| Formula | Symmetry | System | measured | Functional | Calculated E_g^dir [eV] |
|---|---|---|---|---|---|
| rhombohedral TaBiBa2O6 | - | - | TaBiBa2O6 (R-3): band gap 3.2 eV (film, 40 nm, optical absorption) | HSE03 | 3.398 |
| indium aluminum antimonide InAlSb2 | P-4m2, tetragonal | (001) biaxial strain, ε = -2.25% | - | GW (G₀W₀@PBE) | 1.248 |
| BAlP2 | P-4m2, tetragonal | - | - | HSE06@PBE | 1.465 |
| SrCdZnAs2 | P3m1 | - | - | r²SCAN+D4 | 0.539 |
| copper aluminum chloride CuAlCl4 | P-42c, tetragonal | +1% [001] uniaxial strain, lateral dimensions fixed | unstrained CuAlCl4 (P-42c): optical gap 4.39 eV (powder, diffuse reflectance) | PBEsol | 2.746 |
| Sc2GaN3 | P-3m1 | - | - | HSE03 | 2.292 |
| cesium gold sulfide Cs3AuS | P63/mmc, hexagonal | - | - | HSE06@PBE | 2.721 |
| Sn2S3Se | Ima2 | +1% biaxial strain in the (001) plane | - | PBE+D3 | 0.744 |
| indium aluminum phosphide In4AlP5 | Cm, monoclinic | -0.75% [010] uniaxial strain | Al0.2In0.8P (P63mc): band gap 1.8 eV (nanostructure, 300 K, broad cathodoluminescence peak assigned to the shell) | PBEsol | 0.956 |
| TiO2-II | Pbcn, orthorhombic | - | TiO2 (anatase, I41/amd): smallest direct gap 3.5 eV | LAK | 3.096 |
| PbSiC2 | P-4m2, tetragonal | - | - | PBE | 1.141 |
| silver lanthanum telluride AgLaTe2 | R-3m, rhombohedral | - | - | HSE06@PBE | 2.643 |
| gallium scandium oxide GaScO3 | R-3, rhombohedral | in the unit cell of GaAlO3 | - | optB86b-vdW | 4.944 |
| PdPtSe2S2 | - | 2D form, uniaxial ε = +1.5% along the shortest lattice translation | - | HSE06@PBE | 2.321 |
| cubic perovskite HfCaO3 | - | at 1.5 gigapascals | - | GW (G₀W₀@PBE) | 5.632 |
| GeSSe | P3m1, trigonal | - | - | r²SCAN+rVV10 | 1.006 |
| strontium hafnium zirconium oxide Sr2HfZrO6 | I4/m, tetragonal | - | - | HSE06 | 5.419 |
| sodium yttrium bromide Na3YBr6 | Fm-3m, cubic | - | - | PBE0@PBE | 4.941 |
| MgAl2S4 | - | sheet | - | SCAN | 2.865 |
| Y3Si6N11 | P4bm, tetragonal | - | - | LAK | 3.728 |
| Y2C2N4O | C2/c, monoclinic | (001) biaxial strain, ε = +0.5% | - | HSE06@PBE | 4.976 |
| Si3Ge5 | Pmm2, orthorhombic | (100) biaxial strain, ε = +0.75% | - | r2SCAN | 0.775 |
| barium titanium tin oxide Ba2TiSnO6 | P4/mmm, tetragonal | +2% [001] uniaxial strain, lateral dimensions fixed | - | HSE06 | 4.160 |
| indium scandium aluminum oxide In2ScAlO6 | I4/m, tetragonal | at 4 gigapascals | - | PBEsol | 0.582 |